Calculated properties

Crystal & Symmetry & Case & Method & Remark & Result & lab value \\
\hline
MnCoNi$_{6}$ & P4/mmm & - & PET-OMat-S (machine-learned potential) & without LO-TO splitting & top optical phonon 279 cm-1 & - \\
NbSiC$_{2}$ & R3m & - & PET-OMat-S (machine-learned potential) & - & lowest optical phonon at the zone centre (negative if imaginary) 148.9 cm⁻¹ & - \\
ordered Al$_{0.5}$Sc$_{0.25}$In$_{0.25}$N & R3m & - & PET-OMAD-S (machine-learned potential) & - & elastic constant C44 109.6 GPa; Poisson's ratio (Hill average) 0.249; longitudinal speed of sound in a polycrystal 8.454 km/s; transverse speed of sound in a polycrystal 4.887 km/s; elastic Debye temperature 747.7 K & - \\
EuFe$_{6}$In$_{6}$ & Immm & - & PBE+U & - & energy of formation 0.0 eV/atom & - \\
In$_{4}$AlGaS$_{6}$ & - & free-standing 2D crystal, in the In$_{4}$AlGaSe$_{6}$ lattice & HSE06@PBE & doubtful & ionization energy 6.7 eV & - \\
HfSSe & - & free-standing 2D crystal, strained +2.25% along both in-plane axes & PET-MAD-S 1.6 (machine-learned potential) & - & energy relative to the unstrained cell 10.51 meV/atom; mean in-plane stress, positive in tension 1.773 N/m & - \\
MnCoB$_{2}$ & Pmn2$_{1}$ & - & GGA-PBE & - & density of states within about 0.2 eV of the Fermi level 0.510 states/eV per atom; spin polarisation near the Fermi level -45.65 %; largest spin moment on one atom 1.777 μB & - \\
D022 TaAl3 & I4/mmm & - & DFT-LDA & - & volume 15 Å³/atom & volume = 15.75 Å³/atom (293 K, diffraction) \\
ZnIn$_{6}$GeN$_{8}$ & P3m1 & - & HSE06 hybrid DFT & - & calculated band gap 0.6 eV & - \\
CoNiSi$_{4}$ & R$\bar{3}$m & +2% biaxial strain in (0001), no Poisson relaxation & SCAN & - & calculated band gap 0.0 eV & - \\
FeSb$_{2}$ (iron diantimonide) & Pnnm & - & r2SCAN meta-GGA & without LO-TO splitting & top optical phonon 288 cm-1 & highest zone-centre phonon = 269.1 cm⁻¹ (orthorhombic Pnnm, single crystal, 295 K, infrared reflectance) \\
ReSSe & P$\bar{6}$m2 & - & PBE+D3(BJ) & - & volume 18 Å³/atom & - \\
In$_{6}$P$_{5}$As & C222 & +2.4% biaxial strain in (001), no Poisson relaxation & r2SCAN meta-GGA & - & hole mass (harmonic mean over directions) 0.104 m_e; energy relative to the unstrained cell 12.93 meV/atom; mean in-plane stress, positive in tension 3.169 GPa & - \\
FeZnSSe & Cm & in the MnZnSSe lattice & GGA-PBEsol & - & largest spin moment on one atom 3.193 μB & - \\
rock-salt magnesia & - & (111)-plane biaxial strain: +3% & GW (G₀W₀@PBE) & - & calculated smallest direct gap 6.406 eV & unstrained MgO (Fm-3m): band gap = 7.8 eV (direct) \\
zincite (zinc(II) oxide) & - & uniaxial strain ∥ [0001]: -2% & PBE0@PBE & - & calculated smallest direct gap 3.218 eV & unstrained ZnO (P63mc): band gap = 3.2 eV (bulk) \\
Ta$_{3}$TiSi$_{8}$ & C222 & uniaxial strain ∥ [010]: -1.2% & LAK & - & volume 15 Å³/atom & - \\
Cd$_{3}$HgZn$_{2}$Se$_{6}$ & Cm & - & LAK & - & mean electron mass 0.11 m_e & - \\
Pb$_{3}$V$_{2}$Ge$_{4}$O$_{14}$ & P321 & - & PBE+U & - & lattice constant a 8.710 Å; lattice constant c 4.930 Å & - \\
CdH2O2 & - & sheet & r2SCAN meta-GGA & - & mean electron mass 0.45 m_e & - \\
PtCo$_{2}$Ni & P4/mmm & - & SCAN & - & net moment 1.3 μB/atom & - \\
CoNi$_{4}$Si$_{10}$ & R$\bar{3}$m & uniaxial strain ∥ [0001]: -0.75% & WC & - & density of states within about 0.4 eV of the Fermi level 0.223 states/eV per atom & - \\
MoSi$_{2}$ (molybdenum disilicide) & P6$_{2}$22 & in the CrSi$_{2}$ lattice & r2SCAN meta-GGA & doubtful: so small a gap may close between the k-points & calculated band gap 0.1 eV & - \\
RePtS$_{2}$Te$_{2}$ & Imm2 & (100)-plane biaxial strain: -1% & PET-OMat-S (machine-learned potential) & - & volume 24 Å³/atom & - \\